Calculated properties

formula; symmetry; case; method; remark; result; observed
Ti4Pt4Ge3Si; Amm2; Hf substituting for Ti (site 2 of 3), 1 in 8; PBEsol; -; substitution energy -0.12 eV; -
ordered NiGe0.5Si0.5(100); P21; 13.6 Å film; PBE; -; E_vac − E_F 4.55 eV; -
ordered Zr0.5Ti0.5SSe; Pm; -; PBE+D3(BJ); -; computed band gap 0.00 eV; -
TaNbAsP; Imm2; (010) surface, 6.9 Å film; PBE; -; "mean NN distance 2.519 Å; height difference between the highest and lowest nuclei in the film 5.634 Å; minimum nearest-neighbour distance 2.486 Å"; -
RuCoAl2; P4/mmm; -; SevenNet-0 (machine-learned potential); -; "shear modulus (VRH average) 55.78 GPa; VRH Young's modulus 152.7 GPa; elastic modulus C11 253.3 GPa; elastic modulus C12 169.6 GPa; elastic modulus C13 168.2 GPa; elastic modulus C33 231.4 GPa"; -
Rb3AuGe4; Pmmn; -; PBEsol; -; "lattice parameter a 6.816 Å; unit cell dimension b 12.42 Å; unit cell dimension c 6.090 Å; calculated density 4.792 g/cm^3; mean NN distance 2.883 Å; mean interatomic distance between rubidium and its 12 nearest neighbouring atoms 3.751 Å"; a = 6.894, b = 12.421, c = 6.107 Å (diffraction, on the paper's own axes)
PdSeS; Pca21; (010) surface, 5.7 Å film; r²SCAN; -; VBM depth below vacuum 5.46 eV; -
BeNi3Al2; Cmmm; -; PW91; -; mean density of states in a window of roughly ±0.2 eV centred on E_F 0.487 states/eV per atom; -
BiTaO4(110); I41/amd; 7.9 Å film; PBEsol; -; VBM depth below vacuum 7.36 eV; -
PdNiGe(001); P4/nmm; 6.2 Å film; PBEsol; -; "mean NN distance 2.465 Å; height difference between the highest and lowest nuclei in the film 4.059 Å; minimum nearest-neighbour distance 2.414 Å"; -
L12 Ni3Mn(111); -; 8.1 Å film; PBEsol; -; "mean NN distance 2.446 Å; height difference between the highest and lowest nuclei in the film 6.204 Å; minimum nearest-neighbour distance 2.440 Å"; -
GeSe2O6(010); P21/c; 7.0 Å film; r²SCAN; -; "mean NN distance 1.735 Å; height difference between the highest and lowest nuclei in the film 7.011 Å; minimum nearest-neighbour distance 1.621 Å"; -
r-BN; R3m; -; PET-OMAD-S (machine-learned potential); doubtful: it includes the strain energy of another functional's geometry; formation enthalpy -1.36 eV per atom; formation enthalpy -247.6 kJ/mol (r-BN (rhombohedral), 298 K, derived from measured w-BN to r-BN transformation enthalpy, transformation enthalpy calorimetry)
ordered Cd0.5Hg0.5Se0.25Te0.75; Cm; -; PBE; -; mixing energy relative to Cd4SeTe3 and Hg4SeTe3 in the Cm structure 2.992 meV per atom; -
Ge2N2O; Cmc21; -; PBEsol; -; "shear modulus (VRH average) 59.86 GPa; VRH Young's modulus 143.1 GPa; ν (Hill average) 0.195; longitudinal wave velocity of the polycrystalline aggregate 5.902 km s⁻¹; polycrystalline transverse sound velocity 3.633 km s⁻¹; elastic Debye temperature θ_D 496.9 K"; -
zinc-blende ZnS(110); -; 9.6 Å film; revPBE+D3; doubtful: it includes the strain energy of another functional's geometry; surface formation energy 0.72 J/m^2; -